crystal & space group & case & observed & method & result \\
\hline
CuAu-ordered In0.5Ga0.5P & P-4m2 & -2% biaxial strain parallel to (001) & - & DFT (PBEsol) & lattice parameter along the a axis 3.911 Å; unit-cell edge length c 5.802 Å; density 4.611 g/cm³; average nearest-neighbor distance ⟨d_NN⟩ 2.400 Å; shortest In nearest-neighbour distance 2.510 Å; maximum distance from In to its first-shell neighbors 2.510 Å \\
BN & F-43m & at 12 GPa & BN (c-BN, diamond-like, F-43m) at ambient pressure: density = 3.43 g/cm³; BN (zinc blende, F-43m): a = 3.615 Å (high-pressure form) & DFT (PBEsol) & lattice parameter along the a axis 3.572 Å; density 3.616 g/cm³; average nearest-neighbor distance ⟨d_NN⟩ 1.547 Å; shortest B nearest-neighbour distance 1.547 Å; maximum distance from B to its first-shell neighbors 1.547 Å; relative change in volume ΔV/V_0 -2.909 % \\
3R-CuLaO2 & - & - & a = 3.83, c = 17.1 Å (diffraction) & DFT (PBEsol) & lattice parameter along the a axis 3.819 Å; unit-cell edge length c 16.81 Å; density 5.502 g/cm³; average nearest-neighbor distance ⟨d_NN⟩ 1.952 Å \\
Al & Fm-3m & - & a = 4.05 Å (298 K, 99.996% purity), density = 2.7 g/cm³ (cast) & DFT (PBEsol) & lattice parameter along the a axis 4.018 Å; density 2.764 g/cm³; average nearest-neighbor distance ⟨d_NN⟩ 2.841 Å; mean Al–neighbor distance (12 nearest neighbors) 2.841 Å \\